Calculated properties

According to HSE06@PBE, Ta2MgO6 in #113 has a calculated band gap of 5.04 eV. As measured, Ta2MgO6 (P42/mnm) has a band gap of 4.28 eV (absorption edge in optical transmission). At the HSE06@PBE level, CsAu3Se2 in P-3m1 (-2.25% biaxial strain in the (10-10) plane) (remark: doubtful: the k-points may have missed a band edge, or a crossing of bands) shows a calculated band gap of 1.96 eV. At the HSE06@PBE level, CdAs2 in #98 shows a calculated band gap of 0.78 eV. In experiments on it, the band gap is 1.0 eV (tetragonal). According to PBE0, NaBr in P63/mmc (started as wurtzite) has a calculated band gap of 5.85 eV. In experiments on NaBr (Fm-3m), the band gap is 7.1 eV. According to AM05, Pd4GeTi in P-6m2 (at 3 GPa) has a calculated band gap of 0.00 eV. According to r2SCAN, Tl2Cs2Br3Cl3 in #42 (-0.8% uniaxial strain parallel to [010]) has a calculated band gap of 0.79 eV. At the PBE0 level, Sn3As4 in #215 shows a calculated band gap of 1.67 eV. At the HSE06@PBE level, ordered Ge0.5Si0.5O2 in #5 shows a calculated band gap of 6.08 eV.